PVO₄ [Cmmm, #65] (at the lattice parameters of PNbO₄) was studied in DFT (LDA), where its DOS within ~0.2 eV of EF equals 0.387 states/eV per atom, its spin polarization around the Fermi energy equals 79.70 % and its maximum spin magnetic moment on a single atom equals 1.152 Bohr magnetons. As measured, PVO4 (Cmcm) has an ordered moment of 0.8 μB (for V, at 2 K, by neutron diffraction, on a powder).

Within DFT-PBEsol, In2Si2O7 [C2/m] (+2% biaxial strain in the (001) plane) is found to have a lattice parameter a of 6.766 Å, a unit-cell parameter b of 8.832 Å, a cell parameter along the c axis of 4.642 Å, a density ρ of 4.896 g/cm³, a mean nearest-neighbour (NN) spacing of 1.729 Å and a shortest In nearest-neighbour distance of 2.139 Å. When In2Si2O7 (C2/m) is measured, a = 6.626, b = 8.604, c = 4.707 Å (single crystal, 300 K, single-crystal X-ray diffraction, on the paper's own axes). When unstrained In2Si2O7 (C2/m) is measured, the density is 5112 kg/m³.

Within r2SCAN+D3(BJ), Hf₃Zr₂S₅Te₅ [P3m1, #156] is found to have a mean atomic volume of 26.4 Å³ per atom.

HfZrTi₂O₈ [Pm, #6] (+1.6% equibiaxial strain in (001)) was studied in SevenNet-l3i5 (machine-learned potential), where its E_strain equals 2.803 meV/atom and its average of the two in-plane principal stresses (tension taken as positive) equals 1.473 GPa.